First-principles data

AuIn2Mg3 (space group P4/mmm, #123)
functional: MACE-MPA-0 (machine-learned potential)
remark: without LO-TO splitting
highest-frequency Γ mode without LO–TO splitting: 218 cm-1

Ge2Si2C (space group Imm2), -3.6% biaxial strain in the (100) plane
functional: WC
density of states within about 0.2 eV of the Fermi energy: 0.081 states/eV per atom

N (space group R-3c)
functional: DSH
computed band-gap energy: 15.0 eV
experiment: N2 (Pa-3): optical gap 8.5 eV (film, 6 K, VUV absorption)

KMgCuS2 (space group P2/c)
functional: PBEsol
computed band-gap energy: 2.4 eV

HfSn4Se10 (space group P-3m1), +1.5% biaxial strain in the (0001) plane, other dimensions held
functional: r2SCAN+D3(BJ)
hole effective mass (harmonic mean over directions): 0.814 m_0
ΔE vs. the undeformed cell: 4.923 meV per atom
mean in-plane stress σ∥ (positive = tensile): 2.010 GPa

O5PV (space group P4/nmm, #129), relaxed from P4/nmm
functional: r2SCAN
E_f: -2.5 eV per atom
experiment: O5PV (phase not stated): formation enthalpy -1658.5 kJ/mol (298 K)

HfMn2Ni9 (space group I4/mmm, #139), ordered I4/mmm structure with 56% unlike-atom pairs
functional: r2SCAN
net magnetization: 0.9 μ_B/atom

BaCuGaPd (space group R3m, #160)
functional: optPBE-vdW
mean atomic volume: 24 Å3/atom